DFT results

PBEsol predicts that Ni<sub>3</sub>Fe<sub>4</sub> in C2/m has a density of states within about 0.2 eV of the Fermi level of 1.076 states/eV per atom, a spin polarisation near the Fermi level of -44.05 % and a largest spin moment on one atom of 2.530 μB.
PBEsol gives ordered Cd<sub>0.75</sub>Zn<sub>0.25</sub>Se in P3m1 (+3% strain applied along the [11-20] axis) a mean transverse strain of -1.067 %.
MACE-MPA-0 (machine-learned potential) gives Ti3MoCN3 in #38 a lowest optical phonon at the zone centre (negative if imaginary) of 118.7 cm⁻¹.
SCAN gives PtCdPb in Imma a density of states within about 0.2 eV of the Fermi level of 0.348 states/eV per atom.
GFN1-xTB (tight binding) gives MoW<sub>2</sub>S<sub>9</sub> in Cmmm (at 1 GPa) a volume of 27.2 Å³ per atom.
GW (G0W0@LDA) predicts that ordered Ge<sub>0.5</sub>Si<sub>0.5</sub>O<sub>2</sub> in Cmmm (+3% strain applied along the [010] axis) has a computed band gap of 5.16 eV.
PET-OMat-S (machine-learned potential) gives Ag4InBi in R3 a formation energy of 0.02 eV per atom.
r2SCAN gives Fe4Ni in C2/m (+3% biaxial strain in the (100) plane) a density of states at the Fermi level of 0.736 states/eV per atom, a spin polarisation near the Fermi level of -63.31 % and a largest spin moment on one atom of 2.949 μB.
r2SCAN predicts that GaN in P6<sub>3</sub>/mmc (remark: doubtful: it includes the strain energy of another functional's geometry) has an energy relative to the wurtzite structure of 613.2 meV/atom.
r2SCAN gives Ba<sub>2</sub>YInSe<sub>5</sub> in Cmc2<sub>1</sub> ((001) plane strained biaxially by +1.5%) a volume of 30.9 Å³ per atom. In the lab, unstrained Ba2YInSe5 (Cmc21) shows a volume of 29.37 Å³/atom (153 K, diffraction).
PBE predicts that thortveitite-type Mg<sub>2</sub>As<sub>2</sub>O<sub>7</sub> in C2/m has a volume of 12.3 Å³ per atom. When it is measured, the volume is 11.77 Å³/atom (diffraction).
PBEsol predicts that SnGeSi4N8 in Pm (remark: doubtful) has a hole mass (harmonic mean over directions) of 1.562 m_e.
PBEsol gives TiP in P6<sub>3</sub>/mmc a formation energy of -1.14 eV per atom. In the lab, it shows a formation enthalpy of -282.8 kJ/mol (298 K, relative to red phosphorus).
MACE-MPA-0 (machine-learned potential) predicts that SrMnOsO<sub>4</sub> in I4mm has a volume of 13.1 Å³ per atom.
PBE+D3(BJ) gives Pt2SSe3 in C2/m a formation energy of -0.39 eV per atom.
LDA gives K2SiF6 in Fm-3m (+1% biaxial strain in the (111) plane) a static dielectric constant of 5.0.
LDA gives ordered NaMg<sub>0.5</sub>Cd<sub>0.5</sub> in P6<sub>3</sub>/mmc (+1.5% strain applied along the [1-100] axis) a density of states within about 0.2 eV of the Fermi level of 0.500 states/eV per atom, an energy relative to the unstrained cell of 0.469 meV/atom and a uniaxial stress, positive in tension of 0.395 GPa.
PBE predicts that Cr3PtN in Pm-3m has a lattice constant a of 3.838 Å, a density of 10.72 g/cm³, a mean distance to the nearest neighbour of 2.078 Å, a shortest distance from N to its first shell of neighbours of 1.919 Å and a longest distance from N to its first shell of neighbours of 1.919 Å. Measurements on Cr3PtN (Pm-3m) find a = 3.879 Å (experimental column of Table 9.1).
HSE06@PBE gives ordered Ge<sub>1.5</sub>Si<sub>1.5</sub>N<sub>4</sub> in R-3m a computed band gap of 3.93 eV.
PBE predicts that WN<sub>2</sub> in Fd-3m (+4.5% strain along the [001] axis, no transverse cell relaxation) has an energy relative to the unstrained cell of 23.24 meV/atom and a uniaxial stress, positive in tension of 6.372 GPa.
PBEsol+D3(BJ) predicts that romarchite (SnO) has a volume of 16.2 Å³ per atom. Experimentally, SnO (P4/nmm) has a volume of 17.48 Å³/atom (diffraction).
PBE gives PbTiN2 in R-3m a volume of 13.3 Å³ per atom.
HSE06 predicts that GaP has a computed smallest direct gap of 2.943 eV. Experiment gives it a smallest direct gap of 2.78 eV (298 K, at zone centre).
PBE predicts that IrCoNi2Al4 in Pmmm (remark: doubtful: it includes the strain energy of another functional's geometry) has a formation energy of -0.66 eV per atom.